First-principles data

When tetragonal TiRuIrO6 in #102 is calculated with r2SCAN+U, the theoretical energy band gap is 0.0 eV.

When α-PbF2 in Pnma is calculated with G0W0 with spin-orbit coupling, the theoretical energy band gap is 6.4 eV. In experiments on PbF2 (Fm-3m), the band gap is 5.84 eV (298 K, reflectance).